First-principles data

Experiment gives LaInO3 (Pnma) a volume of 13.97 Å³/atom (295 K, diffraction).
Q: What does PBE0 give for orthorhombic LaInO3 [Pnma]?
A: The cell volume per atom is 14.0 Å^3/atom.

In the lab, GaS8V4 (F-43m) shows a volume of 17.34 Å³/atom (diffraction).
Task: estimate the revPBE result for GaS8V4 [#216].
Answer: cell volume per atom 18.2 Å^3/atom

As measured, BaSm2ZnO5 (Pnma) has a volume of 14.59 Å³/atom (diffraction).
Task: estimate the r2SCAN0 result for BaSm2ZnO5 [Pnma].
Answer: cell volume per atom 14.4 Å^3/atom

As measured, Sc2O3 (Ia-3) has a volume of 11.89 Å³/atom (296 K, diffraction).
Task: estimate the rev-vdW-DF2 result for cubic Sc2O3 [Ia-3].
Answer: cell volume per atom 11.9 Å^3/atom

In experiments on BaMn2P2 (I4/mmm), the volume is 21.29 Å³/atom (diffraction).
Task: estimate the revPBE+D3 result for BaMn2P2 [#139].
Answer: cell volume per atom 17.7 Å^3/atom

Measurements on HgS8Sb4 (C2/c) find a volume of 24.23 Å³/atom (diffraction).
Q: What does vdW-DF2 give for livingstonite HgS8Sb4?
A: The cell volume per atom is 28.9 Å^3/atom.

Experiment gives Li2Pd3B (P4332) a volume of 12.83 Å³/atom (diffraction).
Task: estimate the rVV10 result for Li2Pd3B [P4332].
Answer: cell volume per atom 13.4 Å^3/atom

In experiments on RhSc (Pm-3m), the volume is 16.45 Å³/atom (diffraction).
Q: What does r2SCAN+D3 give for CsCl-type RhSc?
A: The cell volume per atom is 16.3 Å^3/atom.

Experimentally, AlBeHO5Si (P21/c) has a volume of 8.67 Å³/atom (diffraction).
Q: What does rVV10 give for AlBeHO5Si [#14]?
A: The cell volume per atom is 8.9 Å^3/atom.

When KBH4 (P42/nmc) is measured, the volume is 12.01 Å³/atom (diffraction).
Q: What does HSE give for KBH4 [P42/nmc]?
A: The cell volume per atom is 12.3 Å^3/atom.

Task: estimate the BEEF-vdW result for delafossite CoPdO2 [R-3m].
Answer: cell volume per atom 10.8 Å^3/atom

Task: estimate the RPBE result for AlGeNd [#109].
Answer: cell volume per atom 23.0 Å^3/atom

When LaOBr (P4/nmm) is measured, the volume is 21.07 Å³/atom (diffraction).
Q: What does r2SCAN+rVV10 give for LaOBr [P4/nmm]?
A: The cell volume per atom is 21.2 Å^3/atom.

Task: estimate the rev-vdW-DF2 result for CoF3Rb [#221].
Answer: cell volume per atom 14.0 Å^3/atom

As measured, Ag3PO4 (P-43n) has a volume of 13.68 Å³/atom (diffraction).
Q: What does vdW-DF-cx give for Ag3PO4 [P-43n]?
A: The cell volume per atom is 13.5 Å^3/atom.

Task: estimate the optB86b-vdW result for BPt2 [#194].
Answer: cell volume per atom 12.8 Å^3/atom